Simulation summary

We ran optB88-vdW on CaAuAs (P-6m2) and found that its lowest optical phonon frequency at Γ (imaginary shown as negative) is -34.34 cm-1.
We ran PBEsol on tetragonal zircon BVO (+1.5% biaxial strain in the (001) plane) and found that its V/N is 14.5 Å³ per atom. When unstrained BiVO4 (I41/amd) is measured, the volume is 14.63 Å³/atom (diffraction).
We ran PET-MAD-S 1.6 (machine-learned potential) on PtS (P42/m) (-1.5% uniaxial strain along [110]) and found that its V/N is 17.1 Å³ per atom. Experiment gives unstrained PtS (P42/mmc) a volume of 18.36 Å³/atom (diffraction).
When MnPtCu2 (I4/mmm, No. 139) is calculated with SevenNet-0 (machine-learned potential), the lowest optical phonon frequency at Γ (imaginary shown as negative) is 92.54 cm-1.